Simulation summary

orthorhombic Cu2In3Sn (space group Fmm2), (001) face
functional: PBEsol
surface energy: 0.67 J/m2

tetragonal Li3SnTe (space group P4/nmm)
functional: PBEsol
modulus of rigidity: 18 GPa
modulus of elasticity: 45 GPa

LiLuTaN3 (space group C2)
functional: Meep, on r²SCAN with the gap of HSE06
wire-grid polarisation extinction ratio for 193 nm light: 28.3 dB
optical transmission through the wire-grid polarizer (WGP) at 193 nm: 30 %

monoclinic Zn2AlTaN4 (space group Pm)
functional: r2SCAN
largest principal value of the r2SCAN BTE lattice thermal conductivity tensor at 300 K: 13.82 W/m-K

TaW2GeSi5 (space group I4mm), (105) surface
functional: r2SCAN
surface energy: 2.17 J/m2

rhombohedral Mn2AlHf2N5 (space group R3m)
functional: r2SCAN
mean atomic volume: 11.9 Å^3/atom

monoclinic Li2BeSnTe4 (space group Pc), (230) face
functional: r²SCAN+rVV10
surface energy: 0.40 J/m2

RbNbO3 (space group P4mm)
functional: r2SCAN
static dielectric constant ε0: 30.1
experimental value: RbNbO3 (Amm2): static permittivity = 76 (powder, 200 K, dielectric measurement)

SrRh3B2 (space group P6/mmm)
functional: r2SCAN
mean atomic volume: 13.5 Å^3/atom

orthorhombic CuScO3 (space group Pnma)
functional: r²SCAN+U
calculated absorption onset relative to the band gap: 0.05 eV
double refraction for 589 nm light: 0.338
refractive index n (λ = 589 nm): 2.48

hexagonal Ni3CdGaGe (space group P-6m2)
functional: r2SCAN
ΔEf: -0.24 eV/atom

tetragonal CuIn2AsTe2 (space group I-4m2)
functional: r²SCAN+rVV10
largest principal value of the r2SCAN BTE lattice thermal conductivity tensor at 300 K: 9.74 W/m-K

tetragonal MgGa2SiN4 (space group I-42m)
functional: r2SCAN
density: 4.70 g cm⁻³
decomposition energy (negative if stable): 29 meV/atom
cohesive energy Ec: 4.88 eV/atom

orthorhombic W2MoB3 (space group Cmcm)
functional: vdW-DF-cx
net magnetic moment μ: 0.00 Bohr magnetons per atom

Be2PH (space group Pmc21)
functional: an NMR calculation (GIPAW in r²SCAN-L)
largest ³¹P magnetic shielding span (σ33 − σ11): 278 ppm

ZrAs (space group Fm-3m)
functional: r²SCAN+rVV10, for the best-conducting or the mean polarisation
remark: above a zero of ε1 at 1.80 eV that is too damped to count
first plasmon energy Ep (best-conducting or mean polarisation): 18.70 eV

Na2Mo2O7 (space group C2/m), (110) surface
functional: r2SCAN
VBM depth below vacuum: 7.84 eV

NaGa2As2 (space group R-3m)
functional: r2SCAN
net magnetic moment μ: 0.00 Bohr magnetons per atom

rhombohedral LaAgO2 (space group R-3m)
functional: r2SCAN
largest principal value of the r2SCAN BTE lattice thermal conductivity tensor at 300 K: 9.24 W/m-K

orthorhombic Sr9Mg4AgBi9 (space group Pmc2_1)
functional: HSE06
calculated lowest direct bandgap: 0.61 eV

In6AsP5 (space group P31m), bands: hse06, direction: fastest, kelvin: 300, field: 100, length: 50
functional: ensemble Monte Carlo (on r²SCAN's valleys corrected by HSE06)
average electron velocity over the first 50 nm at 100 kV/cm: 5.42 10⁷ cm/s
Monte Carlo electron mobility along the field: 5400 cm² V⁻¹ s⁻¹

B20 cobalt monogermanide
functional: r2SCAN
net magnetic moment μ: 0.00 Bohr magnetons per atom

monoclinic Ni2IrPt2 (space group C2/m)
functional: r²SCAN+rVV10
modulus of rigidity: 110 GPa
modulus of elasticity: 291 GPa

monoclinic Li2Ba4SrGa2P4H2S2 (space group Pc)
functional: Meep, on r²SCAN with the gap of HSE06
wire-grid polarisation extinction ratio for 248 nm light: 41.7 dB
optical transmission through the wire-grid polarizer (WGP) at 248 nm: 43 %